Calculations on CO2-III [Cmce] (+0.75% biaxial strain in the (010) plane) with PBEsol+D3 yield a ΔE vs. the undeformed cell of 0.095 meV/atom and an avg. in-plane stress (+ = tension) of 0.152 GPa.

With HSE06, we obtain for Al5Ni2Ta [I4/mmm] a calculated E_g of 0.00 eV.

With MACE-MPA-0 (machine-learned potential), we obtain for Ga2Co4FeMn [R3m] (ordered R3m structure with 50% unlike-atom pairs) a total energy minus that of the R-3m configuration in which 100% of pairs are unlike of 56.23 meV/atom.

Calculations on GaLu4In3 [P4/mmm] with PBEsol yield a formation energy per atom of -0.47 eV atom⁻¹.

Calculations on GaNi9Sc2 [P4/mmm] (+2.4% biaxial strain parallel to (001)) with PBEsol yield a calculated E_g of 0.00 eV.

With MS-PBEl, we obtain for HfN [P63/mmc] (-2.25% uniaxial strain along [0001]) a volume of 11.3 Å³/atom. Experimentally, unstrained HfN (Fm-3m) has a volume of 11.53 Å³/atom (diffraction).

Calculations on MnCdOS [Pmmn] (up-up-down-down magnetic structure) with WC yield a density of electronic states g(E) within roughly 0.4 eV on either side of the Fermi level of 0.409 states/eV per atom, a highest spin magnetic moment among all atomic sites of 3.677 μ_B and an E − E(FM start) of 1.351 meV per Mn atom.

With PBEsol+DMFT, we obtain for RuOCl2 [Immm] a largest persistent d-electron local moment in the paramagnet of 0.037 μ_B, a maximum equal-time d-shell moment of 1.506 μ_B and a mass enhancement m*/m of 1.181.

Calculations on InBiBa2S5 [Cmc21] with GAM (remark: doubtful: it includes the strain energy of another functional's geometry) yield a formation energy per atom of -1.08 eV atom⁻¹.

With PBEsol, we obtain for CuAuSn8 [C222] a calculated E_g of 0.00 eV.

With SevenNet-0 (machine-learned potential), we obtain for Ag7Pb [Fm-3m] a longitudinal sound velocity v_l (polycrystalline) of 3.024 km/s, an isotropic aggregate V_S of 1.176 km/s and a Debye temperature Θ_D from the average sound velocity of 147.7 K.

Calculations on C4H5N3O2 [P1] (+3% uniaxial strain along [100], other dimensions held) with LDA yield a calculated E_g of 2.33 eV.

With HSE06, we obtain for Zn5Au [F-43m] (remark: doubtful: it includes the strain energy of another functional's geometry) a ΔE (vs. Cmmm phase) of 64.12 meV/atom.

Calculations on Hf5C4O [R-3m] with PET-MAD-S 1.6 (machine-learned potential) yield a volume of 12.4 Å³/atom.

Calculations on C4H8I4Sn [P-421c] ((110) in-plane biaxial strain of +1.5%, no out-of-plane cell relaxation) with DD-r²SCANH yield a calculated min. direct gap of 5.679 eV.

With SG4, we obtain for HgIn4Se3 [P2/c] (fixed In4HgTe3 cell) a density of electronic states g(E) within roughly 0.4 eV on either side of the Fermi level of 0.359 states/eV per atom.